First-principles data

Ta5WN3 [Cm], -3% biaxial strain in the (100) plane by PET-OMAD-S (machine-learned potential) → volume 12.5 Å³ per atom
RuCuAl4 [P21/m], +3% uniaxial strain along [001] by WC → DOS within ~0.4 eV of EF 0.411 states/eV per atom
tiemannite (mercury(II) selenide) by PET-OMAD-S (machine-learned potential) → volume 28.8 Å³ per atom [experimental value: volume = 27.98 Å³/atom (diffraction)]
lithium hexafluoroaurate [R-3], -1.6% biaxial strain in the (0001) plane by DFT (LDA) (remark: without LO-TO splitting) → highest-frequency Γ mode without LO–TO splitting 632 cm-1
MnCo3 [Pm-3m] by DFT (LDA) (remark: doubtful) → volumetric mass density 9.971 g/cm^3, avg. NN distance rNN 2.390 Å, length of lattice vector a 3.379 Å, average nearest-neighbor distance at the 12-coordinate Co site 2.390 Å
ScB5N6 [P3m1] by PET-MAD-S 1.6 (machine-learned potential) (remark: doubtful: it includes the strain energy of another functional's geometry) → formation enthalpy -0.83 eV/atom
nickel disilicide [Fm-3m] by LAK → DOS within ~0.2 eV of EF 0.271 states/eV per atom, ⟨vF⟩ 6.666 10⁵ m/s
delta-tungsten mononitride, +2% biaxial strain in the (0001) plane by DFT (LDA) → length of lattice vector a 2.883 Å, c 2.816 Å, volumetric mass density 16.20 g/cm^3, avg. NN distance rNN 2.180 Å, minimum first-shell coordination distance d_min of N 2.180 Å, largest N–ligand distance in the first coordination shell 2.180 Å [experimental value: WN (hexagonal, WC type (Bh), P-6m2): a = 2.893, c = 2.826 Å (possibly oxygen-containing); unstrained WN (hexagonal, P-6m2): density = 15940 kg/m³, or 15.94 g/cm³]